Computed values

When Pr4Mn3B6 (R-3m) is calculated with GGA-PBE, the E_form is -0.28 eV per atom.
We ran GGA-PBE on CuAu-ordered Ga2AsSb (P-4m2) (+0.5% uniaxial strain along [001]) and found that its lattice constant a is 4.230 Å, its cell length c is 6.017 Å, its crystal density is 5.185 g/cm^3, its average nearest-neighbor distance is 2.567 Å, its shortest Sb nearest-neighbour distance is 2.656 Å and its distance from Sb to its farthest first-shell neighbor is 2.656 Å.
When AuO₇RuV₂ (C2) is calculated with GGA-PBE, the average Ru-site bond length (6 nearest neighbors) is 2.006 Å.
We ran GGA-PBE on Cu₃Pt (Pm3̄m) and found that its D(E) averaged from about 0.2 eV below to about 0.2 eV above E_F is 0.444 states/eV per atom, its direction-averaged Drude plasma frequency is 6.510 eV and its ρ_0λ averaged over transport directions is 9.017 10⁻¹⁶ Ω m².
When FeNa₂O₃ (Cmc2₁) (ε_biax = +0.5% in the (001) plane) is calculated with PBE0, the maximum atom-resolved spin moment is 3.287 μ_B.
When Al5P4As (R3m) is calculated with GGA-PBE, the harmonic average of the effective mass of holes over crystal directions is 0.365 m_0, the Hill shear modulus is 45.47 GPa, the polycrystalline Young's modulus (Hill) is 114.5 GPa, the C11 is 148.5 GPa and the C12 is 49.44 GPa.
When Au₂Th (P6/mmm) (under 3 GPa) is calculated with GGA-PBEsol, the lowest ω_opt(Γ) (< 0 if imaginary) is 68.78 cm-1.
We ran r²SCAN on germanium-III (remark: doubtful: it includes the strain energy of another functional's geometry) and found that its energy per atom referenced to the P63/mmc structure is 174.4 meV/atom.
We ran PET-OMat-S (machine-learned potential) on copper indium oxide (P4mm) (under 2 GPa) and found that its mean atomic volume is 12.6 Å³/atom. In experiments on CuInO2 (R-3m) at ambient pressure, the volume is 13.60 Å³/atom (diffraction).
When Pb2HfTiO6 (Pmm2) is calculated with GGA-PBE (remark: doubtful: it includes the strain energy of another functional's geometry), the E_form is -2.44 eV per atom.
When Fe5Co2In12 (P-1) is calculated with GGA-PBE, the E_form is 0.16 eV per atom.
We ran GGA-PBE on an isolated sheet of Sb₂SeTe₂ (ε_biax = +1% in plane) and found that its strain energy per atom is 1.415 meV/atom and its mean in-plane 2D stress (positive = tensile) is 0.752 N/m.
We ran HSE06@PBE on yttrium monoaluminate (R3̄) (under 8 GPa) and found that its calculated direct band gap is 6.817 eV.
We ran GGA-PBEsol on rock-salt cadmium(II) telluride and found that its compression modulus is 56 GPa. When it is measured, the bulk modulus is 68.7 GPa (6-coordinate, high-pressure phase).
When Ba₂Si₃ (Imm2) is calculated with MACE-MPA-0 (machine-learned potential) (remark: without LO-TO splitting), the ω_max(Γ) is 418 cm-1.
We ran PBE0 on wurtzite ZnTe (P63mc) and found that its calculated E_gap is 2.85 eV. As measured, ZnTe (P63mc) has a band gap of 2.3 eV (nanostructure, micro-photoluminescence of single nanowires at room temperature).
When Cu5HgSbO6 (P-31c) is calculated with GGA-PBE, the crystal density is 7.366 g/cm^3, the average nearest-neighbor distance is 1.973 Å, the lattice constant a is 5.792 Å, the cell length c is 11.42 Å and the mean first-shell distance ⟨R⟩ for the Cu site is 1.969 Å.
When GeO₄Ti (Cmmm) is calculated with HSE, the calculated E_gap is 2.91 eV.
We ran r²SCAN on LiNbS₃ (R3c) and found that its harmonic average of the effective mass of holes over crystal directions is 0.798 m_0.
We ran GGA-PBE on HgSTeZn (R3m) (under 4 GPa) and found that its mean atomic volume is 26.1 Å³/atom.
We ran r²SCAN on BaMn₂O₆Sr (P6̄m2) (under uniaxial strain of +1.2% in the [11̄00] direction) (remark: not the ground state; doubtful) and found that its harmonic average of the effective mass of holes over crystal directions is 3.135 m_0.
When HfO₄Sn (P3̄m1) is calculated with r²SCAN, the conduction-band effective mass is 0.50 m_0.
When HfO₆SnSr₂ (C2/m) (under 3 GPa) is calculated with MACE-MPA-0 (machine-learned potential), the mean atomic volume is 13.5 Å³/atom.
When NiAs-type IrSn (P6₃/mmc) (under uniaxial strain of +1.5% in the [11̄00] direction) is calculated with PET-OMat-S (machine-learned potential), the mean atomic volume is 20.0 Å³/atom. Measurements on unstrained IrSn (P63/mmc) find a volume of 19.05 Å³/atom (diffraction).